DFT results

| formula | symmetry | system | method | remark | net spin moment [μB/atom] | observed |
|---|---|---|---|---|---|---|
| BaMnGe | P4/nmm | -3% biaxial strain in the (100) plane | DFT-LDA | - | 1.03 | - |
| SrCrF6 | R-3m | - | PBEsol+SOC | - | 0.25 | - |
| SrIrFeB2 | I-4m2 | - | HISS | - | 0.60 | - |
| MgHg2MnTe4 | P-4m2 | - | TPSS | not the ground state | 0.62 | - |
| ScTiCo4 | F-43m | on the lattice of ScHfCo4 | r²SCAN+rVV10 | doubtful | 0.65 | - |
| YMnFeSi2 | I-4m2 | - | PBEsol+SOC | - | 0.55 | - |
| Mn6SSe2Te3 | Pm | on the lattice of Mg6SSe2Te3 | HSE06 hybrid DFT | - | 2.50 | - |
| Ca5VO6 | C2/m | -2% uniaxial strain along [010] | HSE06 hybrid DFT | not the ground state | 0.25 | - |
| NiPd2Zn | Fm-3m | on the lattice of NiAu2Zn | WC | - | 0.16 | - |
| Eu2O2S | P-3m1 | - | BEEF-vdW | - | 2.40 | - |
| Mn4Al4Si3Ge | I4mm | - | HSE06 hybrid DFT | - | 1.12 | - |
| Mn2Ge | P6_3/mmc | +1% biaxial strain in the (0001) plane | r²SCAN+SOC | - | 2.19 | - |
| rosiaite-type MnSb2O6 | - | - | SCAN | - | 0.56 | saturation moment per atom 0.5444 μB (powder, in a saturating field, 2.4 K, pulsed-field magnetisation up to 25 T) |
| Co2Pd3Pt3 | Fmmm | - | r²SCAN+rVV10 | - | 0.82 | - |
| FeNiZn2 | P4/mmm | - | r²SCAN+rVV10 | - | 0.63 | - |
| CsVS2 | C2/c | - | v2-sregTM | - | 0.00 | - |
| FeCoPt2Ni4 | C222 | - | r²SCAN+rVV10 | - | 1.15 | - |
| MoMn2Al | Fm-3m | -3% biaxial strain in the (001) plane | rVV10 | - | 0.25 | - |
| Ag2FeSiS4 | Fmm2 | - | vdW-DF-C09 | - | 0.00 | - |
| NiAu | P4/nmm | - | DFT (PBEsol) | - | 0.25 | - |
| TiTaCoAl5 | P4/mmm | - | DFT (PBEsol) | not the ground state | 0.26 | - |
| Ba4CoCuO6 | C2/m | - | HSE06 hybrid DFT | - | 0.17 | - |
| Sc2LaCu | P4mm | - | r2SCAN meta-GGA | doubtful: two programs disagree under PBEsol | 0.39 | - |
| kutnohorite CaMnC2O6 | - | - | PBEsol+SOC | - | 0.50 | - |